DFT results

With GGA-PBEsol, we obtain for CdHgTe2 (P-4m2) a volume per atom of 34 Å³/atom.

Calculations on LiZnGe (P63mc) with MACE-MPA-0 (machine-learned potential) yield a volume per atom of 17 Å³/atom. Measurements on LiZnGe (P-6m2) find a volume of 16.49 Å³/atom (diffraction).

Calculations on Ta3W3Al2 (R32) with GGA-PBE yield a volume per atom of 16 Å³/atom.

Calculations on Zr3TiNi4Sn4 (P-43m) with GGA-PBE yield a volume per atom of 19 Å³/atom.

Calculations on WMoN2 (P-6m2) with r²SCAN yield a volume per atom of 10 Å³/atom.

With PET-OMat-S (machine-learned potential), we obtain for θ-TaN a volume per atom of 11 Å³/atom. As measured, it has a volume of 10.78 Å³/atom (diffraction).

Calculations on B2 TiRu (Pm-3m) (external pressure of 4.5 GPa) with PET-OMat-S (machine-learned potential) yield a volume per atom of 14 Å³/atom. Experiment gives TiRu (Pm-3m) at ambient pressure a volume of 14.47 Å³/atom (diffraction).

With EAM (force field), we obtain for L12 AuCu3 (Pm-3m) a volume per atom of 13 Å³/atom. In the lab, it shows a volume of 13.08 Å³/atom (diffraction).

With PET-OMAD-S (machine-learned potential), we obtain for rock-salt SrSe (Fm-3m) a volume per atom of 30 Å³/atom. As measured, it has a volume of 30.23 Å³/atom (diffraction).

With GGA-PBEsol, we obtain for NiSi3P4 (I-42m) (+1% (001) biaxial strain) a volume per atom of 17 Å³/atom. Experiment gives unstrained NiSi3P4 (I-42m) a volume of 17.22 Å³/atom (diffraction).

Calculations on CsCl-type LuHg with optB88-vdW yield a volume per atom of 23 Å³/atom. In the lab, it shows a volume of 23.46 Å³/atom (diffraction).

Calculations on alpha-Li2O (-2% (001) biaxial strain) with rigid-ion Morse (force field) yield a volume per atom of 8 Å³/atom. In experiments on unstrained Li2O (Fm-3m), the volume is 8.19 Å³/atom (diffraction).

With AM05, we obtain for VZrC2 (P-6m2) a volume per atom of 13 Å³/atom.

Calculations on tetragonal TiH2 with LDA yield a volume per atom of 7 Å³/atom. In experiments on it, the volume is 7.25 Å³/atom (diffraction).

With GGA-PBEsol, we obtain for C15 TaV2 (Fd-3m) (+1% (001) biaxial strain) a volume per atom of 15 Å³/atom. As measured, unstrained TaV2 (Fd-3m) has a volume of 15.29 Å³/atom (diffraction).

With GGA-PBEsol, we obtain for δ′-NbN (P63/mmc) (-1% biaxial strain in the (0001) plane) a volume per atom of 10 Å³/atom. In the lab, unstrained NbN (P63/mmc) shows a volume of 10.55 Å³/atom (diffraction).